compound, symmetry, case, method, remark, ω_max(Γ) [1/cm], expt.
SrAu2SiSSe3, P1, on the lattice of SrAg2SiSSe3, MACE-MPA-0 (machine-learned potential), without LO-TO splitting, 432, -
LaAlWO₆, P312, -, r²SCAN, without LO-TO splitting, 823, -
TaNbV₄, F4̄3m, -, MACE-MPA-0 (machine-learned potential), without LO-TO splitting, 232, -
CdO (cadmium oxide), R3m, -, PBEsol, without LO-TO splitting, 443, "CdO (rocksalt, Fm-3m): highest zone-centre phonon 262 cm⁻¹ (infrared measurements)"
Mn₂N (dimanganese nitride), P6₃/mmc, -, PET-OMat-S (machine-learned potential), without LO-TO splitting, 566, -
Ba4BiSb3O10, P1, -, PBEsol, without LO-TO splitting, 630, -
SrMg₂H₆, P4/mmm, under an applied pressure of 8 GPa, optB86b-vdW, without LO-TO splitting, 2111, -
Sc₃Au₂Zn, P4/mmm, -, r²SCAN, without LO-TO splitting, 234, -
Au₂B, Pnnm, -, HSE06, without LO-TO splitting, 533, -
Sr₂STe, P4/mmm, constrained to the Ba₂STe lattice, vdW-DF-C09, without LO-TO splitting, 141, -
In₅Al₂As₅P₂, R3m, -, PET-MAD-S 1.6 (machine-learned potential), without LO-TO splitting, 389, -
Y₂SiS, R3̄m, -, PBEsol, without LO-TO splitting, 333, -
Ag₄CuIn, P3m1, -, PBEsol, without LO-TO splitting, 200, -
Pb₄MgS₅, R3̄m, constrained to the Pb₄CdS₅ lattice, r²SCAN, without LO-TO splitting, 278, -
HfZrAuZn, P4mm, -, PET-OMat-S (machine-learned potential), without LO-TO splitting, 167, -
AgTaTe3, Cmcm, -, PBEsol, without LO-TO splitting, 206, -
Pt₂Ni₂CuRu₃, Fmmm, "(001)-plane biaxial strain: +2%, cell clamped out of plane", PBEsol, without LO-TO splitting, 242, -
LaAlTa₂O₈, Cmmm, -, PBEsol, without LO-TO splitting, 810, -
TaMoW₆, Cmmm, -, PET-OMat-S (machine-learned potential), without LO-TO splitting, 228, -
Ag₂HgGaF₆, C2/m, -, PBEsol, without LO-TO splitting, 513, -
YAlI₄, C2/m, -, rVV10, without LO-TO splitting, 187, -
TeOF2, P1, -, PET-OMat-S+D3(BJ) (machine-learned potential), without LO-TO splitting, 740, -
Pd3Ag, Pm-3m, "-2.25% biaxial strain in the (001) plane, other dimensions held", r²SCAN, without LO-TO splitting, 234, -
MnCoTe, F-43m, "+3% uniaxial strain along [111], other dimensions held", PET-OMat-S (machine-learned potential), without LO-TO splitting, 219, -
L12 TaCo3, Pm-3m, +2.4% biaxial strain in the (111) plane, r²SCAN, without LO-TO splitting, 274, -
GdSnAl₃, I4mm, -, HSE06, without LO-TO splitting, 344, -
Cr₂Pt, Fd3̄m, -, HSE06, without LO-TO splitting, 297, -
BaAgGa₃, I4mm, -, optB88-vdW, without LO-TO splitting, 173, -
Nb₃W, Pm3̄n, shear strain of +2.25% between the [001] and [110] directions, HSE06, without LO-TO splitting, 247, -
Ga4AlP2Sb3, R3m, -, SevenNet-0 (machine-learned potential), without LO-TO splitting, 334, -
GeS2, P3121, -0.75% biaxial strain in the (0001) plane, r²SCAN, without LO-TO splitting, 410, -
ScMnNiPt, F4̄3m, -, r²SCAN, without LO-TO splitting, 255, -